{"compound": "AuLaO2", "space_group": "P63/mmc", "method": "MACE-MPA-0 (machine-learned potential)", "V/N [A^3/atom]": 19.6}
{"compound": "alpha-titanium", "space_group": "P63/mmc", "measured": "volume = 17.66 Å³/atom (diffraction)", "method": "LDA", "V/N [A^3/atom]": 16.1}
{"compound": "IrRu2Hf3", "space_group": "P4/mmm", "method": "HSE06", "V/N [A^3/atom]": 17.0}
{"compound": "NbMoSe4", "space_group": "R3m", "system": "1 + 1 superlattice", "method": "rSCAN", "remark": "doubtful: it includes the strain energy of another functional's geometry", "formation energy from the elements [eV per atom]": -0.86}